{"compound": "Ge3Si3N8", "space_group": "C2", "system": "+1.6% axial strain in the [001] direction", "method": "GGA-PBEsol", "calculated smallest direct gap [eV]": 3.010}
{"compound": "K2NaAlF6 (dipotassium sodium hexafluoroaluminate)", "space_group": "Fm-3m", "system": "biaxial ε_∥ = +1.5%, (111) plane", "method": "PBE+D3(BJ)", "mean electronic relative permittivity": 1.955, "long-wavelength refractive index (mean over directions)": 1.398, "birefringence (extraordinary less ordinary index)": 0.000, "measured": "unstrained K2NaAlF6 (elpasolite, Fm-3m): refractive index 1.376 (at 589 nm)"}
{"compound": "CoMg3O4", "space_group": "Pm", "method": "LDA", "net moment [μB per atom]": 0.0}
{"compound": "In2GaAlP4", "space_group": "P-4m2", "system": "biaxial ε_∥ = +0.5%, (001) plane", "method": "PET-OMat-S (machine-learned potential)", "volume [Å³ per atom]": 24}
{"compound": "CSi3O8", "space_group": "C2", "method": "LDA+U", "volume [Å³ per atom]": 10}
{"compound": "Al2CS", "space_group": "R3m", "method": "HSE06@PBE", "calculated band gap [eV]": 1.8}
{"compound": "ZnTe (zinc telluride)", "space_group": "P63mc", "method": "revPBE", "calculated smallest direct gap [eV]": 1.478, "measured": "ZnTe (sphalerite, F-43m): band gap 2.25 eV (at Γ)"}
{"compound": "GaPO4", "space_group": "I-4", "method": "MACE-MPA-0 (machine-learned potential)", "volume [Å³ per atom]": 16, "measured": "GaPO4 (P3121): volume 12.74 Å³/atom (293 K, diffraction)"}
{"compound": "TaNbNi6", "space_group": "Pmm2", "system": "biaxial ε_∥ = +1.5%, (100) plane", "method": "WC", "density of states within about 0.2 eV of the Fermi level [states/eV per atom]": 0.668}
{"compound": "Sn3S4Se2", "system": "2D slab", "method": "HSE", "electron affinity [eV]": 4.9}
{"compound": "Al2NP", "space_group": "P-4m2", "method": "WC", "calculated band gap [eV]": 1.3}
{"compound": "PbCdSSe", "space_group": "P63mc", "method": "GGA-PBE", "volume [Å³ per atom]": 30}